Calculated properties

Crystal; Symmetry; System; Method; Remark; Result; experiment
CsAlS2; #140; -; HSE06; -; computed band gap 4.48 eV; -
BaCuB2O5; #5; -; r2SCAN+U; the magnetic order is undecided; "largest atomic moment 0.70 μB; magnetisation 0.098 T; lead of parallel spins over the best other order 0.0 meV per magnetic atom"; -
zircon (ZrSiO4); -; -; r2SCAN; -; "shear modulus 106 GPa; Young's modulus 276 GPa"; shear modulus = 108.92 GPa (zircon, single crystal, 298 K, Hill average from single-crystal elastic constants, ultrasonic pulse), Young's modulus = 226 GPa (zircon, ceramic, sintered product)
K6MnS4; P63mc; -; r2SCAN; -; formation energy -1.32 eV per atom; -
KAsF6; R-3; -; diffusion Monte Carlo on cohesion (with LDA's fixed nodes, against r2SCAN); -; correction by diffusion Monte Carlo to the cohesive energy 0.07 eV per atom; -
MgGa2GeN4; #121; -; r2SCAN; -; "density 5.25 g/cm³; energy above competing phases 23 meV/atom; cohesive energy 4.45 eV/atom"; -
Mn2Ge; #194; -; r2SCAN; -; volume 14.8 Å³ per atom; -
Ce3Ta2N6; #139; -; r2SCAN; the magnetic order is undecided; net magnetic moment 0.28 μB per atom; -
Ca2MgO3; #164; -; r2SCAN; -; net magnetic moment 0.00 μB per atom; -
rosiaite-type lead metaantimonate; -; -; r2SCAN; -; formation energy -1.55 eV per atom; -
magnesiochromite (magnesium chromite); -; -; r2SCAN; -; volume 10.3 Å³ per atom; volume = 10.33 Å³/atom (diffraction)
MgCdZn2Te4; I-42m; -; a photovoltaic cell's simulation (drift-diffusion, with HSE06's gap and AMSET on r2SCAN's bands); -; "cell efficiency under the lamp 22.8 %; fill factor under the lamp 81 %; short-circuit current per watt under the lamp 281 mA/W; open-circuit voltage under the lamp 1.01 V"; -
La3Ni2B2N3; #139; (114) surface, spin-unpolarized; r2SCAN; -; work function 2.19 eV; -
Hf7SiO16; #1; -; HSE06; -; computed band gap 6.10 eV; -
Rb2Au5In3; #12; (001) surface; r2SCAN; -; work function 2.28 eV; -
CePd2Sn3; #57; -; r2SCAN; the magnetic order is undecided; "largest atomic moment 1.04 μB; magnetisation 0.00 T; size of the spin polarisation at Fermi level 0.00 %; lead of parallel spins over the best other order -1 meV per magnetic atom"; -
Sr2CuNiN2; P21/m; -; r2SCAN; -; "largest atomic moment 0.52 μB; magnetisation 0.00 T; lead of parallel spins over the best other order -31 meV per magnetic atom"; -
CaInSb; #63; -; HSE06 with spin-orbit coupling; -; "narrowing of HSE06's band gap by spin-orbit coupling 0.00 eV; band gap by HSE06 without spin-orbit coupling 0.00 eV"; -
Sc3P2; Pnma; -; PBEsol; -; "shear modulus 59 GPa; Young's modulus 150 GPa"; -
Ni3Cu2Ga; #65; -; r2SCAN; -; bulk modulus 191 GPa; -
CsVN2; #227; -; r2SCAN; -; volume 18.0 Å³ per atom; -
NbNiSi; #62; -; r2SCAN; -; "density 7.43 g/cm³; energy above competing phases -47 meV/atom; cohesive energy 6.01 eV/atom; states at Fermi level 0.61 per eV per atom"; -
CsCu2P; #141; (114) surface; r2SCAN+rVV10; may be polar; surface energy 0.74 J/m²; -
TiNb2C3; #71; -; r2SCAN; -; volume 10.9 Å³ per atom; -